Calculated properties

RbZn<sub>2</sub>(BO<sub>3</sub>)Cl<sub>2</sub> (No. 155) / HSE06 / theoretical smallest direct gap: 5.97 eV / theoretical E<sub>g</sub>^SOC: 5.61 eV; vs experiment: optical gap = 6.26 eV (UV absorption)
Na<sub>3</sub>In<sub>2</sub>CrO<sub>6</sub> (No. 12) / HSE06 / theoretical smallest direct gap: 3.83 eV
SrLaAgS<sub>3</sub> (No. 62) / HSE06 / theoretical smallest direct gap: 2.70 eV / theoretical E<sub>g</sub>^SOC: 2.69 eV
CeMnPuO<sub>6</sub> (No. 102) / HSE06 / theoretical smallest direct gap: 2.28 eV